DFT results

Compound, Space group, Method, Result, measured
NaGaSi2O6, C2/c, the RPA on the volume (on PBEsol's orbitals), RPA equilibrium volume 10.53 Å3/atom, "volume = 10.43 Å³/atom (295 K, diffraction)"
In6SCl4, "P4/mnc, No. 128", r²SCAN+rVV10, crystal density 4.75 g/cc; energy above the lowest-energy combination of other phases 54 meV atom⁻¹; E_coh 3.01 eV/atom, -